DFT results

## BiAlF6 (space group R-3m)
r2SCAN results
net magnetization: 0.0 Bohr magnetons per atom

## CaAg (space group Pm-3m, cubic)
r2SCAN results
density: 4.91 g cm⁻³
formation energy ΔE_cp relative to the most competing phases: 30 meV per atom
cohesive energy of the solid: 2.75 eV atom⁻¹
density of states at the Fermi level: 0.78 per eV per atom

## sulvanite Cu3VS4 (space group P-43m)
derived from the RPA on formation and cohesion (on PBEsol's orbitals) results
RPA-calculated energy of formation per atom of sulfur: -1.28 eV

## Cs2Ti(TeO3)3 (space group P63/m, hexagonal)
DD-r2SCANH with spin-orbit coupling results
calculated band gap E_g: 5.4 eV

## Sm3CSb (space group Pm-3m, cubic)
r2SCAN results
E_form: -0.7 eV atom⁻¹

## RbMn2CuAs2 (space group P4/nmm, tetragonal)
r2SCAN results
calculated band gap E_g: 0.3 eV

## EuGaSi (space group P-6m2)
r2SCAN results
net magnetization: 0.0 Bohr magnetons per atom

## chromium(II) oxide (space group Cmcm, orthorhombic), start: r²SCAN
spin-polarised G0W0 from r2SCAN (with PBE+U's spin-orbit coupling added) results
spin–orbit-corrected G₀W₀(r²SCAN) bandgap: 2.53 eV
exchange splitting of the conduction band edge from G0W0 on top of r2SCAN including spin-orbit coupling: 0.00 eV
energy of the lowest unoccupied d level above the conduction band minimum (G0W0 on r2SCAN, with SOC): 0.00 eV

## NbNCl (space group Pmmn, orthorhombic)
HSE06+D3 results
density: 4.76 g cm⁻³

## rubidium tetrafluoroaluminate (space group I4/mcm, tetragonal)
r2SCAN+rVV10 results
E_form: -3.7 eV atom⁻¹

## Na3Mn2CrO6 (space group C2/m)
r2SCAN+U+rVV10 results
largest local moment: 3.34 μB
saturation magnetisation μ_0M_s: 0.00 T
energy of the lowest non-ferromagnetic order relative to the ferromagnetic state: -37 meV per magnetic atom

## MnFeCo2 (space group F-43m, cubic)
r2SCAN results
largest local moment: 3.17 μB
saturation magnetisation μ_0M_s: 2.42 T
absolute spin polarisation at the Fermi level: 36 %
energy of the lowest non-ferromagnetic order relative to the ferromagnetic state: 138 meV per magnetic atom

## CePt4Al4 (space group I4/m, tetragonal)
r2SCAN results
remark: the magnetic order is undecided
net magnetization: 0.0 Bohr magnetons per atom

## IBr2Cl5 (space group P1, triclinic)
rVV10 results
density: 3.16 g cm⁻³

## inverse spinel copper ferrite (space group Imma, orthorhombic)
r2SCAN results
largest local moment: 3.97 μB
saturation magnetisation μ_0M_s: 1.71 T
measured: CuFe2O4 (tetragonal spinel, I41/amd): saturation magnetisation 0.17 T

## BaSr4O5 (space group I4/mmm)
HSE06 results
calculated band gap E_g: 3.6 eV

## SrNi2In3 (space group P6/mmm, hexagonal)
PBE results
volume: 22 Å^3/atom

## ordered HgSe0.25S0.75 (space group Pm, monoclinic)
HSE06 results
calculated band gap E_g: 2.2 eV

## Ni7O8 (space group Fm-3m, cubic)
HSE06 results
E_form: -1.4 eV atom⁻¹

## SrPt2Cu3 (space group P6/mmm, hexagonal)
r2SCAN results
volume: 17 Å^3/atom

## samarium orthoferrite (space group R3c, rhombohedral)
HSE06 results
volume: 12 Å^3/atom
measured: SmFeO3 (Pnma): volume 11.64 Å³/atom (296 K, diffraction)

## AlCrS3 (space group C2)
PBE results
largest local moment: 2.55 μB
saturation magnetisation μ_0M_s: 0.00 T
energy of the lowest non-ferromagnetic order relative to the ferromagnetic state: -30 meV per magnetic atom

## Ca2Lu2Si2O (space group I4/mmm, tetragonal)
r2SCAN results
density: 5.36 g cm⁻³
formation energy ΔE_cp relative to the most competing phases: 14 meV per atom
cohesive energy of the solid: 5.00 eV atom⁻¹
density of states at the Fermi level: 0.08 per eV per atom

## o-lithium manganese(III) oxide
r2SCAN results
density: 4.27 g cm⁻³
formation energy ΔE_cp relative to the most competing phases: -29 meV per atom
cohesive energy of the solid: 4.82 eV atom⁻¹
measured: density 4.2 g/cm³ (orthorhombic)